Computed values

With GGA-PBE, we obtain for Na4Au2SbAs (No. 38) a volume of 24.9 Å³ per atom.

Calculations on B4P2AsSb (Pmm2) with r²SCAN yield a volume of 13.6 Å³ per atom.

Measurements on unstrained C (P63/mmc) find a volume of 8.82 Å³/atom (diffraction). With rev-vdW-DF2, we obtain for graphite (C) (P63/mmc) (-1% biaxial strain in the (0001) plane) a volume of 8.5 Å³ per atom.

Calculations on In3AlP4 (R3m) (+1% biaxial strain in the (0001) plane) with GFN1-xTB (tight binding) yield a volume of 25.4 Å³ per atom.

Calculations on SiGe (No. 44) (-1.5% biaxial strain in the (100) plane) with PET-OMAD-S (machine-learned potential) yield a volume of 20.8 Å³ per atom.

When MgTiO3 (R-3) is measured, the volume is 10.26 Å³/atom (diffraction). Calculations on MgTiO3 (Pm-3m) with GGA-PBE yield a volume of 11.3 Å³ per atom.

Calculations on Si3C (No. 160) (-2% uniaxial strain along [0001]) with Tersoff (force field) yield a volume of 14.4 Å³ per atom.

Calculations on Au3Ag2In2Sn3 (No. 6) with GGA-PBEsol yield a volume of 21.8 Å³ per atom.

Calculations on CaTi2Pb2 (No. 129) with GGA-PBEsol yield a volume of 25.2 Å³ per atom.

Experiment gives Cu2O (Pn-3m) a volume of 12.96 Å³/atom (diffraction). Calculations on cuprite Cu2O with GGA-PBEsol yield a volume of 12.6 Å³ per atom.

Calculations on NbMo (Cmm2) (-1% biaxial strain in the (001) plane) with r²SCAN yield a volume of 16.5 Å³ per atom.

With GGA-PBE, we obtain for Na6ZnTl2 (No. 12) a volume of 30.1 Å³ per atom.

With MACE-MPA-0 (machine-learned potential), we obtain for InScAl2O6 (P21/c) a volume of 11.2 Å³ per atom.

When Si (Fd-3m) is measured, the volume is 20.02 Å³/atom (diffraction). With GFN1-xTB (tight binding), we obtain for Si-II a volume of 16.8 Å³ per atom.

With GGA-PBEsol, we obtain for Ga5As4Sb (No. 8) (+1.5% uniaxial strain along [010]) a volume of 24.3 Å³ per atom.

Calculations on Ni2GaBi (Pmn21) (+1.5% uniaxial strain along [001]) with GGA-PBE yield a volume of 16.4 Å³ per atom.

As measured, SiC (F-43m) has a volume of 10.35 Å³/atom (diffraction). Calculations on 3C-SiC (F-43m) with PBE+rVV10L yield a volume of 10.5 Å³ per atom.

With GGA-PBE, we obtain for TaNbP2 (No. 44) a volume of 15.9 Å³ per atom.

With r²SCAN, we obtain for In2Al2PAs3 (R3m) (-2.4% biaxial strain in the (11-20) plane) a volume of 19.6 Å³ per atom.

With GGA-PBEsol, we obtain for LiLaMo2O8 (I-4) (at 4 GPa) a volume of 12.4 Å³ per atom.

When YCu5 (P6/mmm) is measured, the volume is 14.76 Å³/atom (diffraction). With PW91, we obtain for CaCu5-type YCu5 (P6/mmm) a volume of 14.9 Å³ per atom.

With GGA-PBEsol, we obtain for Na2AgI3 (No. 164) a volume of 30.6 Å³ per atom.

As measured, LaOI (P4/nmm) has a volume of 26.12 Å³/atom (diffraction). Calculations on LaOI (No. 129) with PBE+D3(BJ) yield a volume of 25.7 Å³ per atom.

Calculations on Ge2SeTe (Cm) (Cm order with 50% unlike pairs) with GGA-PBEsol yield a volume of 23.9 Å³ per atom.